At the BSE on r2SCAN level, Cu₂MgIn₂S₅ in C222₁ (element: S) shows a depth of the S K edge's first peak under the conduction band by the Bethe-Salpeter equation of -0.4 eV and a linear dichroism of the S K edge of 0.12 Mb. According to B3LYP, Zn₃BeS₄ in R3m has a theoretical band gap of 3.86 eV. According to r2SCAN+rVV10, a (111̄) slab of ordered Tl₃Te₁.₅S₀.₅ in C2/m has a surface energy of 0.29 J/m². According to hybrid DFT (HSE06), scandium carbodiimide in R3̄c has a theoretical least direct gap of 4.71 eV. At the BSE on r2SCAN level, gamma-lithium metaborate shows a linear dichroism of the B K edge of 11.46 Mb. When AlN (Fm-3m) is measured, the bulk modulus is 221 GPa (rock-salt, high-pressure phase, zero-pressure value, energy-dispersive XRD). At the DFT (r2SCAN) level, aluminum nitride in Fm3̄m shows a bulk modulus of 276 GPa. At the hybrid DFT (HSE06) level, CaZn₂N₂ in P3̄m1 shows a lattice thermal conductivity along a at 300 K by the Boltzmann equation in HSE06 of 10.85 W/(m K), a lattice thermal conductivity along b at 300 K by the Boltzmann equation in HSE06 of 10.85 W/(m K), a lattice thermal conductivity along c at 300 K by the Boltzmann equation in HSE06 of 8.73 W/(m K), a free path beyond which half of the heat is carried at 300 K by the Boltzmann equation in HSE06 of 40.7 nm, a mean lattice thermal conductivity with one isotope of each element at 300 K by the Boltzmann equation in HSE06 of 10.45 W/(m K) and a share of the heat-carrying phonons' scattering that is by four-phonon collisions at 300 K by the Boltzmann equation in HSE06 of 6.1 %. At the r2SCANh level, Cu₂BeGeTe₄ in I4̄ shows a formation energy of -0.25 eV per atom. According to DFT (r2SCAN), Ca₃Sn in Pm3̄m has a net magnetic moment of 0.00 μB per atom. At the r2SCAN+D4 level, Sb₈Te₃ in R3̄m shows a bulk modulus of 33 GPa. According to HSE06 with spin-orbit coupling, Cd₃Se₂S in Cc has a band gap by HSE06 with spin-orbit coupling of 1.59 eV. According to PET-MAD, by classical dynamics at 300 K, Sc₅Ti₃N₈ in R3̄m (temperature: 1600) has a linear thermal expansion at 300 K in dynamics under a universal potential of 9.0 10⁻⁶/K. According to DFT (r2SCAN), ZrCuSn in Pnma has a bulk modulus of 122 GPa. At the r2SCAN, from the Fermi surface level, La4Cu3Sb8 in I-42m shows a mean plasma frequency of 4.47 eV. At the phonons alone in PBEsol, at 300 K, with spin-orbit coupling level, ScHfGe₄ in Amm2 shows a phonon-limited resistivity at 300 K, with spin-orbit coupling of 17.02 μΩ cm and a mean free path of electrons at 300 K, with spin-orbit coupling of 11.7 nm. At the r2SCAN+rVV10 level, a (013) slab of Bi₄O₄Se₃ in Amm2 shows a surface energy of 0.66 J/m². According to DFT (r2SCAN), a (213̄0) slab of LuAuO₂ in P6₃/mmc has a surface energy of 1.04 J/m². At the DFT (r2SCAN) level, Ca₃(BO₃)P in P6₃/mmc shows a shear modulus of 49 GPa and a Young's modulus of 119 GPa. At the DFT (r2SCAN) level, Li₈RhO₆ in R3̄ shows a formation energy of -1.82 eV per atom. At the r2SCAN+rVV10 level, K2Al2Te3S in C2 shows a formation energy of -1.04 eV per atom. At the r2SCAN+D4 level, La₂Ga₂Se in R3̄m shows a net magnetic moment of 0.00 μB per atom. At the DFT (r2SCAN) level, the (112) surface of WO3 in P4/nmm shows a surface energy of 0.52 J/m². According to r2SCANh, of the electrons alone, at long wavelengths, MgBe₂As₂ in P3̄m1 has a birefringence of 0.017 and a refractive index of 3.015. Experiment gives Zn (P63/mmc) a bulk modulus of 72 GPa (293 K). According to r2SCAN+rVV10, hcp zinc in P6₃/mmc has a bulk modulus of 88 GPa. At the perturbation theory (r2SCAN) level, CdI2-type GeI2 in P-3m1 shows an electronic permittivity, as AMSET was given it of 7.4. When GaSb (F-43m) is measured, the thermal conductivity is 40 W/(m K) (300 K). According to Boltzmann equation in r2SCAN+rVV10, gallium antimonide has a ratio of the best direction's lattice thermal conductivity to the worst's at 300 K by the Boltzmann equation in r2SCAN of 1.00, a lattice thermal conductivity in its worst direction at 300 K by the Boltzmann equation in r2SCAN of 37.93 W/(m K), a mean width of the phonons, as a share of their frequency, in r2SCAN with dispersion forces at 300 K of 0.5 % and a mean lattice thermal conductivity at 300 K by the Boltzmann equation in r2SCAN of 37.93 W/(m K). According to ensemble Monte Carlo (on r2SCAN's valleys corrected by HSE06), stannite CuZn₂GaSe₄ has a fall of the electrons' velocity between the field of its maximum and twice that field of 29 %, a maximum drift velocity of electrons of 1.71 10⁷ cm/s, a field at which electrons reach 90% of their maximum velocity of 15 kV/cm, an electron mobility along the field by Monte Carlo of 1300 cm²/(V s), a field at the electrons' peak velocity of 19 kV/cm and a mean energy of electrons at 100 kV/cm of 0.762 eV. According to DFT (r2SCAN), TlZnAsO₄ in P2₁ has an electronic permittivity of 3.54, a lowest optical vibration at Γ of 33 cm⁻¹, a highest vibration at Γ, with the longitudinal shift of 881 cm⁻¹, a lowest polar vibration of 33 cm⁻¹ and a static birefringence of 0.76. According to linear response in r2SCAN, NbRhSi in Pnma has an electron-phonon coupling λ of 0.139. According to DFT (PBEsol), Nd₂BiO₂ in I4/mmm (wavelength: 633, thickness: 10) has a contrast of the reflectance between polarisations at 633 nm of 6 points, a mean absorption of a small sphere in water from 400 to 700 nm of 7.8 μm² per μm³, a mean absorption of a small sphere in water from 700 to 1350 nm of 22.7 μm² per μm³ and a mean ε2 of the transitions between bands from 800 to 2500 nm of 2.0. According to DFT (r2SCAN), Mg₃CrN₄ in Pmn2₁ has a bulk modulus of 135 GPa. At the hybrid DFT (HSE06) level, Sr₃(BO₃)P in P6₃/mmc shows a theoretical least direct gap of 3.19 eV.